{"formula": "AgCoTe4", "sg": "P21/c, No. 14", "xc": "r2SCAN+rVV10", "ρ_calc [g/cm^3]": 7.72, "energy relative to competing phases [meV/atom]": 17, "atomisation energy per atom [eV atom⁻¹]": 3.13, "total density of states (TDOS) at EF [per eV per atom]": 0.38}
{"formula": "iron palladium (FePd)", "sg": "R-3m, No. 166", "xc": "r2SCAN", "remark": "the magnetic order is undecided", "net magnetic moment μ [μB per atom]": 1.69, "observed": "Fe0.5Pd0.5 (alloy, Fm-3m): saturation moment per atom = 1.586 μB"}
{"formula": "La6Sc4Al5SiO23N", "sg": "C2", "xc": "HSE06", "computed electronic band gap [eV]": 3.56}
{"formula": "Lu3ZrC3", "sg": "I4132, No. 214", "xc": "r2SCAN", "ΔHf [eV atom⁻¹]": -0.62}